DFT results

| formula | space group | case | functional | V/N [Å³ per atom] | experiment |
|---|---|---|---|---|---|
| Mg3Nb2 | R-3m | - | r2SCAN meta-GGA | 20 | - |
| BaSr₂In | I4/mmm | - | HSE06 hybrid DFT | 48 | - |
| BeGaAlTe₄ | I4̄ | +1.6% biaxial strain in the (001) plane | PBEsol+D3(BJ)-ATM+SOC | 27 | - |
| Lu₂OSeF₂ | R3̄m | - | DFT (PBEsol) | 15 | - |
| 9R-BaRuO₃ | - | - | HISS | 13 | volume 13.78 Å³/atom (diffraction) |
| ordered CrTe₀.₇₅Se₁.₂₅ | R3 | - | r2SCAN meta-GGA | 21 | - |
| CsGeSbI₆ | P312 | - | SevenNet-0 (machine-learned potential) | 53 | - |
| InAl2As2P | Cm | - | DFT (PBEsol) | 24 | - |
| AgCu₂SbS₄ | I4̄2m | - | DFT-LDA | 20 | - |
| LaY₂CuO₆ | Pm | - | r2SCAN meta-GGA | 13 | - |
| Ba2Cu2STeSe | Cm | -1% biaxial strain in the (001) plane | PET-MAD-S 1.6 (machine-learned potential) | 26 | - |
| Al₂Ga₂SnAs₂Se | C2 | - | TM | 24 | - |
| TiW₄ | R3̄m | - | TM | 16 | - |
| WMnFeAl | F-43m | - | DFT-LDA | 12 | - |
| Ba₂SrCaS₄ | P2/m | - | r2SCAN+SOC | 29 | - |
| FeGa | Pm3̄m | - | SCAN | 13 | FeGa (R-3m): volume 13.33 Å³/atom (diffraction) |
| Cs2AgAuTiS4 | C222 | at 0.5 GPa | DFT-LDA | 25 | - |
| Be₂Zr | P6/mmm | - | DFT-LDA | 13 | - |
| NbNi₆Cd | P4/mmm | - | HSE06 hybrid DFT | 12 | - |
| Ca₃SnGe₂Te₆ | P1 | - | r2SCAN meta-GGA | 32 | - |
| Nb3Se | Pm-3n | - | vdW-DF3-opt1 | 17 | - |
| CdBePH | P3m1 | - | DFT (PBEsol) | 13 | - |
| NiPtAl₂ | P4/mmm | +1.6% uniaxial strain along [001] | HSE06 hybrid DFT | 13 | - |
| SnGe₃Se₃Te | Pm | - | r2SCAN+rVV10 | 26 | - |